Computed values

DFT-PBE gives LaMnSi (space group P4/nmm) a unit-cell parameter a of 4.009 Å and a lattice parameter c of 7.801 Å. As measured, it has a = 4.181 Å.
DFT-PBE gives the Hg<sub>Al</sub> defect (site 4 of 4) in GaAl<sub>4</sub>Sb<sub>5</sub> (space group R3m) (site fraction 1/16) a unit-cell parameter a of 4.409 Å, a lattice parameter c of 54.22 Å, an average nearest-neighbor distance at the 4-coordinate dopant site of 2.806 Å and a ΔV/V (per-atom volumes) of 0.687 %.
DFT-PBEsol gives FeCo3 (space group Pmmm) a unit-cell parameter a of 2.468 Å, a b lattice parameter of 3.474 Å, a lattice parameter c of 4.934 Å, a ρ<sub>calc</sub> of 9.131 g cm⁻³, a mean distance to the closest neighbouring atom of 2.441 Å and a shortest interatomic contact of 2.423 Å.
PBE+D3(BJ) predicts that the Bi<sub>S</sub> defect (site 1 of 6) in WMo<sub>3</sub>S<sub>6</sub>Se<sub>2</sub> (space group Pm) (x_Bi = 8.33%) has a unit-cell parameter a of 5.526 Å, a b lattice parameter of 3.192 Å, a lattice parameter c of 12.53 Å, an average nearest-neighbor distance at the 3-coordinate dopant site of 2.870 Å and a ΔV/V (per-atom volumes) of 2.867 %.